DFT (r2SCAN) gives SnGe₇ [I4̄2m] (remark: without LO-TO splitting) a highest phonon wavenumber at q = 0 (without LO–TO splitting) of 284 cm⁻¹. In experiments on Ge0.875Sn0.125 (alloy, diamond cubic, biaxially strained, Fd-3m), the highest zone-centre phonon is 295 cm⁻¹ (film, 125 K, Raman spectroscopy).
DFT (PBEsol) predicts that CmPd₂ [Fd3̄m] (remark: not the ground state; without LO-TO splitting) has a highest phonon wavenumber at q = 0 (without LO–TO splitting) of 269 cm⁻¹.
optB88-vdW predicts that NbWSe₂Te₂ [P6̄m2] (remark: without LO-TO splitting) has a highest phonon wavenumber at q = 0 (without LO–TO splitting) of 272 cm⁻¹.
GAM gives ZrAgIn [F4̄3m] (remark: without LO-TO splitting) a highest phonon wavenumber at q = 0 (without LO–TO splitting) of 168 cm⁻¹.
SevenNet-0 (machine-learned potential) predicts that SrZn2O3 [Immm] (remark: without LO-TO splitting) has a highest phonon wavenumber at q = 0 (without LO–TO splitting) of 542 cm⁻¹.
DFT (PBEsol) gives Al₂PSb [P3m1] (+1% biaxial strain in the (0001) plane) (remark: without LO-TO splitting) a highest phonon wavenumber at q = 0 (without LO–TO splitting) of 408 cm⁻¹.
DFT (r2SCAN) predicts that TeO₂ [Fdd2] (remark: without LO-TO splitting) has a highest phonon wavenumber at q = 0 (without LO–TO splitting) of 757 cm⁻¹. Measurements on TeO2 (P41212) find a highest zone-centre phonon of 786 cm⁻¹ (at 85 K, by Raman scattering, on a single crystal).
HISS predicts that Na2Ga2OSe3 [C2] (remark: without LO-TO splitting) has a highest phonon wavenumber at q = 0 (without LO–TO splitting) of 662 cm⁻¹.
PET-OMat-S (machine-learned potential) predicts that rock-salt TaC [Fm-3m] (-1.5% biaxial strain in the (110) plane) (remark: without LO-TO splitting) has a highest phonon wavenumber at q = 0 (without LO–TO splitting) of 564 cm⁻¹.
r2SCAN+D3(BJ)-ATM predicts that CaSr₃S₄ [P4/mmm] (+1.5% biaxial strain in the (100) plane) (remark: without LO-TO splitting) has a highest phonon wavenumber at q = 0 (without LO–TO splitting) of 274 cm⁻¹.
PET-MAD-S 1.6 (machine-learned potential) predicts that MoTiSiGe₃ [C2] (-2.25% biaxial strain in the (010) plane, other dimensions held) (remark: without LO-TO splitting) has a highest phonon wavenumber at q = 0 (without LO–TO splitting) of 380 cm⁻¹.
EAM (force field) predicts that TiAuAl [F-43m] (remark: without LO-TO splitting) has a highest phonon wavenumber at q = 0 (without LO–TO splitting) of 191 cm⁻¹.